First-principles data

## BaS₄O₁₃ in C2/c
hybrid DFT (HSE06) results
calculated minimum direct energy gap: 7.05 eV

## CuBi₂CsS₄ in Cmc2₁
hybrid DFT (HSE06) results
calculated minimum direct energy gap: 1.27 eV
bandgap calculated with spin–orbit coupling (SOC): 0.63 eV

## 2H-tungsten(IV) selenide
hybrid DFT (HSE06) results
calculated minimum direct energy gap: 1.93 eV
experiment: smallest direct gap = 1.62 eV (300 K, piezoreflectance)

## Pb₃SrS₄ in R3̄m
hybrid DFT (HSE06) results
calculated minimum direct energy gap: 1.47 eV
bandgap calculated with spin–orbit coupling (SOC): 1.00 eV
volumetric mass density: 6.47 g/cm3
decomposition energy (negative if stable): 14 meV per atom

## SnAg₂Se₂S in Cmc2₁
HSE06+D3 results
calculated minimum direct energy gap: 0.97 eV
bandgap calculated with spin–orbit coupling (SOC): 0.90 eV
volumetric mass density: 5.70 g/cm3
decomposition energy (negative if stable): 49 meV per atom

## Bi2(SeO3)3 in P21/c
hybrid DFT (HSE06) results
calculated minimum direct energy gap: 4.87 eV
bandgap calculated with spin–orbit coupling (SOC): 3.99 eV

## CaGeN in R3̄m
hybrid DFT (HSE06) results
calculated minimum direct energy gap: 0.14 eV
bandgap calculated with spin–orbit coupling (SOC): 0.00 eV

## MgCu₂SiTe₃S in Cm
hybrid DFT (HSE06) results
calculated minimum direct energy gap: 1.75 eV
bandgap calculated with spin–orbit coupling (SOC): 1.60 eV

## ordered Mg₀.₂₅Zn₀.₇₅S in P4̄3m
hybrid DFT (HSE06) results
calculated minimum direct energy gap: 3.51 eV
volumetric mass density: 3.51 g/cm3
decomposition energy (negative if stable): 14 meV per atom
experiment: Mg0.25Zn0.75S (alloy, P63mc): band gap = 3.95 eV (film, 300 K, optical transmission)

## Mg4Te3S in Pmm2
hybrid DFT (HSE06) results
calculated minimum direct energy gap: 2.73 eV
bandgap calculated with spin–orbit coupling (SOC): 2.55 eV

## SnCu₂TeS₂ in Cmc2₁
hybrid DFT (HSE06) results
calculated minimum direct energy gap: 0.71 eV
bandgap calculated with spin–orbit coupling (SOC): 0.68 eV

## AgLa₅Se₈ in I4̄
hybrid DFT (HSE06) results
calculated minimum direct energy gap: 2.33 eV

## Nd₂TeS₂ in Pnma
hybrid DFT (HSE06) results
remark: 4f levels left out
calculated minimum direct energy gap: 0.71 eV
bandgap calculated with spin–orbit coupling (SOC): 0.66 eV

## Ruddlesden-Popper Ti₂Ca₃O₇
hybrid DFT (HSE06) results
calculated minimum direct energy gap: 4.11 eV
experiment: band gap = 3.94 eV (single crystal, 300 K, optical absorption)

## silicon monoselenide in Cmc2₁
hybrid DFT (HSE06) results
calculated minimum direct energy gap: 1.14 eV

## ZnDyCsSe₃ in Cmcm
hybrid DFT (HSE06) results
remark: 4f levels left out
calculated minimum direct energy gap: 3.09 eV
bandgap calculated with spin–orbit coupling (SOC): 2.90 eV